Calculated properties

When ZrNbV2Ge2 (P4mm) is calculated with DFT-LDA (remark: doubtful: it includes the strain energy of another functional's geometry), the ΔE<sub>f</sub> is -0.61 eV/atom.

Experimentally, unstrained BaFeO3 (R3m) has a volume of 13.08 Å³/atom (293 K, diffraction). We ran MACE-MPA-0 (machine-learned potential) on cubic BaFeO<sub>3</sub> (Pm-3m) (-1.2% uniaxial strain along [001]) and found that its volume per atom is 13.0 Å³/atom.

As measured, KO3Cl (P21/m) has a formation enthalpy of -397.73 kJ/mol (298.15 K). When monoclinic KO<sub>3</sub>Cl is calculated with DFT-LDA (remark: doubtful: it includes the strain energy of another functional's geometry), the ΔE<sub>f</sub> is -1.04 eV/atom.

We ran vdW-DF2 on CoCd<sub>2</sub> (Fddd) (remark: doubtful: it includes the strain energy of another functional's geometry) and found that its ΔE<sub>f</sub> is 0.31 eV/atom.

When MnCN2 (P63/mmc) (on the lattice of CoCN2) is calculated with DFT-LDA, the net spin moment is 0.50 μB per atom.

When BaCdBiF (P4/nmm) is calculated with hybrid DFT (HSE06), the calculated direct band gap is 0.803 eV.

When MnRu<sub>2</sub>As (P4/mmm) (spins 120° spiral) is calculated with rVV10, the net spin moment is 0.00 μB per atom.

We ran HLE16 on CaCd<sub>2</sub>S<sub>3</sub> (C2/m) (on the lattice of CaMg2S3) and found that its hole effective mass (harmonic mean over directions) is 0.626 m₀.

We ran DFT (PBEsol) on FeRh<sub>2</sub>Al<sub>3</sub> (P4/mmm) and found that its lowest ω<sub>opt</sub>(Γ) (< 0 if imaginary) is 126.8 cm^-1.

When Li<sub>2</sub>MnSiSe<sub>4</sub> (I-42m) is calculated with DFT (r2SCAN), the largest atomic spin magnetic moment is 4.406 μB.

We ran DFT (r2SCAN) on Mo2VSi2 (P4/mbm) (-2.4% biaxial strain in the (001) plane) and found that its a-axis lattice constant is 6.301 Å, its unit-cell edge length c is 3.423 Å, its density is 7.307 g cm⁻³, its nearest-neighbor distance averaged over all atoms is 2.433 Å, its shortest V nearest-neighbour distance is 2.456 Å and its distance from V to its farthest first-shell neighbor is 2.456 Å.

We ran RPA@r²SCAN on ScVMo<sub>4</sub> (C2/m) and found that its ΔE<sub>f</sub> is 0.05 eV/atom.

We ran TASK on SnH<sub>3</sub>BrClF (Pnma) and found that its hole effective mass (harmonic mean over directions) is 3.401 m₀.

When Ag<sub>2</sub>FeCuP<sub>2</sub>O<sub>8</sub> (P-4) is calculated with DFT (r2SCAN), the volume per atom is 13.4 Å³/atom.

When BaNiGa<sub>2</sub> (Cmcm) (+3.38% shear strain between [001] and [010]) is calculated with EV93, the mean density of states in a window of roughly ±0.2 eV centred on E<sub>F</sub> is 0.595 states/eV per atom.

We ran hybrid DFT (HSE06) on Be<sub>3</sub>Zn<sub>4</sub>S<sub>5</sub>Se<sub>2</sub> (R3m) (+2.25% shear strain between [1-100] and [0001]) and found that its calculated energy band gap is 3.79 eV.

We ran DFT (r2SCAN) on Ga6AlN3P4 (R3m) and found that its calculated energy band gap is 0.00 eV.

When Si<sub>3</sub>O<sub>4</sub> (Pbam) is calculated with MS-PBEl, the ΔE<sub>f</sub> is -1.79 eV/atom.

We ran HISS+SOC on W<sub>3</sub>Si<sub>2</sub> (P4/mbm) and found that its mean density of states in a window of roughly ±0.2 eV centred on E<sub>F</sub> is 0.338 states/eV per atom.

When LuGa<sub>2</sub> (P6/mmm) is calculated with WC, the mean density of states in a window of roughly ±0.2 eV centred on E<sub>F</sub> is 0.355 states/eV per atom and the average v<sub>F</sub> is 7.246 10⁵ m/s.

We ran DFT (r2SCAN) on Cs<sub>2</sub>GaInI<sub>6</sub> (P4/mmm) (on the lattice of Cs2LuInI6) and found that its mean density of states in a window of roughly ±0.2 eV centred on E<sub>F</sub> is 0.238 states/eV per atom.

Measurements on Nb2N (phase not stated) find a formation enthalpy of -61.1 kcal/mol (298 K). We ran RPA@r²SCAN on Nb<sub>2</sub>N (I4<sub>1</sub>/amd) and found that its ΔE<sub>f</sub> is -0.89 eV/atom.

When SrAg4Ge3 (P4/mmm) is calculated with MACE-MPA-0 (machine-learned potential), the volume per atom is 21.5 Å³/atom.

When Mn<sub>2</sub>Ga<sub>3</sub> (P-3m1) (spins alternating (11-20) planes) is calculated with DFT (r2SCAN), the net spin moment is 0.00 μB per atom.

Experimentally, Ba2MgMoO6 (Fm-3m) has a = 8.084 Å. We ran hybrid DFT (HSE06) on Ba2MgMoO6 (Fm-3m) and found that its density is 6.198 g cm⁻³, its nearest-neighbor distance averaged over all atoms is 2.124 Å, its a-axis lattice constant is 8.073 Å and its mean distance d<sub>avg</sub> of the 6 nearest atoms from the Mg site is 2.121 Å.

When LuTaSe<sub>4</sub> (P2/c) (at 2 GPa) is calculated with AM05, the calculated energy band gap is 0.43 eV.

When Sc<sub>2</sub>Rh<sub>6</sub>B (Fm-3m) is calculated with hybrid DFT (HSE06) (remark: doubtful: it includes the strain energy of another functional's geometry), the ΔE<sub>f</sub> is -0.96 eV/atom.

We ran DFT (r2SCAN) on ordered Cu<sub>5</sub>Al<sub>0.5</sub>In<sub>0.5</sub> (P-62m) (+2% biaxial strain in the (0001) plane, other dimensions held) and found that its nearest-neighbor distance averaged over all atoms is 2.582 Å, its shortest Cu nearest-neighbour distance is 2.553 Å and its distance from Cu to its farthest first-shell neighbor is 2.745 Å.

We ran rVV10 on C3H9ClSi (P21/m) (remark: doubtful) and found that its hole effective mass (harmonic mean over directions) is 1.885 m₀.

We ran hybrid DFT (HSE06) on Ag<sub>2</sub>ZrWO<sub>6</sub> (R3) and found that its density is 6.980 g cm⁻³, its nearest-neighbor distance averaged over all atoms is 2.029 Å, its a-axis lattice constant is 5.426 Å, its unit-cell edge length c is 16.43 Å and its mean distance d<sub>avg</sub> of the 6 nearest atoms from the Zr site is 2.100 Å.

We ran DD-RSH-CAM on BaMgSn<sub>2</sub>O<sub>6</sub> (R3) and found that its calculated energy band gap is 4.94 eV.

When W<sub>2</sub>Mo<sub>2</sub>Se<sub>3</sub>Te<sub>5</sub> (P3m1) is calculated with rVV10 (remark: doubtful: it includes the strain energy of another functional's geometry), the ΔE<sub>f</sub> is -0.17 eV/atom.